When In₃NbS₂ (P-6m2, No. 187) is calculated with r2SCAN+rVV10, the fraction of incident solar radiation absorbed by a flat surface is 29 %, the plasmonic FOM (−Re ε/Im ε) at 633 nm is 0.46, the reflectivity R(λ = 633 nm) is 72 %, the light transmittance τv of a layer of thickness 10 nm under daylight illumination is 29 %, the polarization contrast in reflectance at 633 nm is 19 points and the ωp,mid/ωp,max (principal values) is 1. We ran r2SCAN+rVV10 on Na₂BeI₄ (P2₁, No. 4) and found that its magnetic moment is 0.00 μ_B/atom. We ran DFT (r2SCAN) on NaBa3N (Pm-3m) and found that its crystallographic density Dx is 3.90 g/cm^3, its decomposition energy (negative if stable) is 146 meV per atom, its cohesion energy is 2.64 eV/atom and its DOS at EF is 0.74 per eV per atom. We ran DFT (r2SCAN) on Ra₂IrH₄ (P4₂/mnm, No. 136) and found that its formation enthalpy is -0.54 eV/atom. We ran r2SCAN+rVV10 on Ca₃N₂H₄ (R-3m, No. 166) and found that its hole effective mass in the heaviest direction is 1.15 m0, its VB1–VB2 splitting at the VBM is 0.41 eV, its minimum energy separation to the next conduction band for states near the CBM is 1.92 eV, its smallest separation ΔE_min to the next band for near-edge hole states is 0.27 eV and its limited DOS effective mass of electrons is 3.30 m0. We ran a model fitted to full electron-phonon transport (PBEsol, on bands fitted to HSE06's) on NaNbS₂ (P6₃/mmc, No. 194) (carriers: electrons) and found that its highest direction-averaged electron power factor (PF), modelled by a fit to full matrix elements is 38 μW/(cm K²). We ran r2SCAN+rVV10 on NdCo₄B₄ (P4₂/n, No. 86) and found that its atomic volume is 10.2 Å^3/atom. Measurements on NdCo4B4 (P42/n) find a volume of 10.61 Å³/atom (diffraction). We ran DFT (r2SCAN) on BaPtAlSi₂ (I4mm, No. 107) and found that its atomic volume is 20.6 Å^3/atom. When InSiHS (P2₁/m, No. 11) is calculated with r2SCAN+rVV10, the electron effective mass for density of states calculations is 1.13 m0, the lightest principal electron mass is 0.22 m0, the m*e along the heaviest axis is 1.60 m0, the CB to CB+1 separation ΔE at the CBM k-point is 1.23 eV, the valence-band DOS effective mass is 3.48 m0 and the hole effective mass in the lightest direction is 0.77 m0. When La3MgBi5 (P63/mcm) is calculated with PBEsol, Reuss's bound at 300 K, the Reuss lower bound on the bulk modulus at T = 300 K from GGA-PBEsol is 52.3 GPa. We ran hybrid DFT (HSE06) on LiBH₄ (lithium borohydride) (P2₁2₁2₁, No. 19) and found that its computed Eg is 7.52 eV. We ran DFT (r2SCAN) on Rb₂Te₃ (Cmc2₁, No. 36) and found that its formation enthalpy is -0.88 eV/atom. When CdS (cadmium sulfide) (P3m1, No. 156) is calculated with HSE06+D3, the atomic volume is 24.1 Å^3/atom. Experiment gives CdS (F-43m) a volume of 24.81 Å³/atom (diffraction). We ran DFT (r2SCAN) on Cu₂Ge₄SiSe₇ (Imm2, No. 44) and found that its computed Eg is 0.40 eV. When a (331) slab of HgPo (mercury polonide) (Fm-3m, No. 225) is calculated with r2SCAN+rVV10, the electron work function is 4.81 eV. When Rb₂AuAs (Cmcm, No. 63) is calculated with r2SCAN+rVV10, the formation enthalpy is -0.58 eV/atom.